Within DFT-PBE, orthorhombic Au2PbPSb [Amm2, #38] is found to have a near-Fermi-level density of states (DOS, window half-width ≈ 0.2 eV) of 0.393 states/eV per atom.
A 2D form of Bi2S3 (+1% equibiaxial in-plane strain) was studied in DFT-r2SCAN, where its harmonic mean of the directional hole effective masses equals 1.046 mₑ, its strain energy equals 1.627 meV/atom and its average in-plane stress σ_2D (+ tensile, − compressive) equals 0.965 N/m.
Within DFT-PBEsol, cubic Zn2Ta2O7 [Fd-3m, #227] is found to have an incompressibility of 149 GPa.
monoclinic Hf2Sn2Se3S5 [Cm, #8] (sheared by +4.5% between the [010] and [100] axes) was studied in optB88-vdW, where its strain energy equals 4.118 meV/atom and its shearing stress equals 1.155 GPa.
monoclinic NbSnS4 [C2/m, #12] (+1.6% isotropic strain within the (100) plane) was studied in PBE+D3(BJ), where its unit-cell parameter a equals 12.76 Å, its lattice constant b equals 3.569 Å, its lattice parameter c equals 6.549 Å, its ρ_calc equals 4.400 g/cm^3, its average nearest-neighbor distance ⟨d_NN⟩ equals 2.498 Å and its shortest S–X distance (X in the first shell) equals 2.463 Å.
Within DFT-PBEsol, V3PdCu3Mg [P4mm] (-1.2% biaxial strain in the (001) plane) is found to have a strain energy of 1.867 meV/atom and an avg. in-plane stress (+ = tension) of -1.870 GPa.
A 2D form of WReS3Se was studied in rev-vdW-DF2 (remark: doubtful), where its workfunction equals 4.58 eV.
Within DFT-PBEsol, orthorhombic PbMg2SeTe2 [Imm2, #44] is found to have a ΔH_f of -0.65 eV/atom.
Within HSE06@PBE, Cs2CdSnBr5Cl [Amm2] (at 2 GPa) is found to have a theoretical band-gap energy of 0.83 eV.
cubic Ba2AlNbO6 [Fm-3m, #225] was studied in DFT-r2SCAN (remark: doubtful: it includes the strain energy of another functional's geometry), where its ΔH_f equals -3.20 eV/atom.
Within DFT-PBE, tetragonal AuInSn2 [P4mm, #99] (remark: doubtful: the k-mesh, or the interpolation on it, may be too coarse) is found to have a near-Fermi-level density of states (DOS, window half-width ≈ 0.2 eV) of 0.462 states/eV per atom and a mean Fermi velocity ⟨v_F⟩ of 8.049 10⁵ m/s.
tetragonal BaSnTi2O6 [P4mm, #99] was studied in DFT-PBE, where its ρ_calc equals 5.368 g/cm^3, its average nearest-neighbor distance ⟨d_NN⟩ equals 2.018 Å, its unit-cell parameter a equals 3.879 Å, its lattice parameter c equals 9.205 Å and its avg. NN distance at the Sn site (12 neighbors) equals 2.869 Å.
Within GFN1-xTB (tight binding), hexagonal BN [P-6m2, #187] (+1% isotropic strain within the (0001) plane) is found to have a strain energy of 6.032 meV/atom and an avg. in-plane stress (+ = tension) of 10.21 GPa.
monoclinic VPtTe4 [P2/m, #10] (+2% isotropic strain within the (001) plane) was studied in vdW-DF-cx, where its magnetization M equals 0.27 μB per atom.
Within PBE+D3(BJ), trigonal Pt5SSe5Te4 [P3m1, #156] (-1% isotropic strain within the (0001) plane) is found to have a cell volume per atom of 21.0 A^3/atom.
monoclinic PbCdTe2 [C2/m, #12] was studied in DFT-PBE, where its cell volume per atom equals 31.7 A^3/atom.
CoTi2 [Fm-3m] was studied in DFT (LDA), where its ΔH_f equals -0.04 eV/atom.
NbSiC2 [P3m1] was studied in LDA (VWN), where its near-Fermi-level density of states (DOS, window half-width ≈ 0.2 eV) equals 0.393 states/eV per atom.
rhombohedral Ta2SiS2 [R-3m, #166] was studied in PBE+D3(BJ), where its cell volume per atom equals 18.2 A^3/atom.
rhombohedral YSc2InN4 [R3m, #160] was studied in PET-OMAD-S (machine-learned potential), where its stiffness matrix element C44 equals 97.64 GPa, its VRH Poisson's ratio equals 0.246, its speed of sound (longitudinal, polycrystalline) equals 7.508 km/s, its aggregate shear-wave velocity V_S equals 4.357 km/s and its Debye temperature (elastic) equals 624.3 K.
hexagonal Na2SO [P-6m2, #187] (at p = 5 GPa) was studied in DFT (LDA), where its cell volume per atom equals 14.6 A^3/atom.
Within PBE+U, hexagonal Lu3Eu2Si3 [P6_3/mcm, #193] is found to have a largest on-site spin moment of 6.710 Bohr magnetons.
Within PBE+U, AgCdVO4 [Pnma] (-3.6% uniaxial strain along [001], other dimensions held) is found to have a harmonic mean of the directional hole effective masses of 1.877 mₑ.
Within PW91, high-temperature cubic Ni3Sn is found to have a cell volume per atom of 13.1 A^3/atom. Experiment gives it a volume of 13.37 Å³/atom (diffraction).
Within SevenNet-l3i5 (machine-learned potential), rhombohedral Nb8C5 [R-3m, #166] is found to have an incompressibility of 188 GPa.
1T-HfSe2 [P-3m1, #164] (-0.75% isotropic strain within the (0001) plane) was studied in SevenNet-0+D3(BJ) (machine-learned potential), where its strain energy equals 1.039 meV/atom and its avg. in-plane stress (+ = tension) equals -0.930 GPa.
Within DFT-PBE, scheelite-type NaO4I [I41/a] (at 6 GPa) (remark: without LO-TO splitting) is found to have a highest-frequency Γ mode without LO–TO splitting of 814 cm-1. Experimentally, NaO4I (I41/a) at ambient pressure has a highest zone-centre phonon of 847.3 cm⁻¹ (powder, 293 K, Raman).
ZrAl2Pb [Pmm2] was studied in DFT-PBE (remark: doubtful), where its mean Fermi velocity ⟨v_F⟩ equals 4.711 10⁵ m/s.
tetragonal IrPd2NiGe2 [P-4m2, #115] was studied in MACE-MPA-0 (machine-learned potential), where its cell volume per atom equals 15.0 A^3/atom.
Within DFT-PBEsol, orthorhombic CdZnGeO4 [Imma, #74] is found to have a m_e* of 0.20 mₑ.
Within PET-OMat-S (machine-learned potential), hexagonal HfMoN2 [P-6m2, #187] is found to have a lowest zone-centre optic mode frequency (negative when imaginary) of 83.01 cm-1.
D022 TaAl3 was studied in RPBE+SOC, where its near-Fermi-level density of states (DOS, window half-width ≈ 0.2 eV) equals 0.159 states/eV per atom and its mean Fermi velocity ⟨v_F⟩ equals 3.269 10⁵ m/s.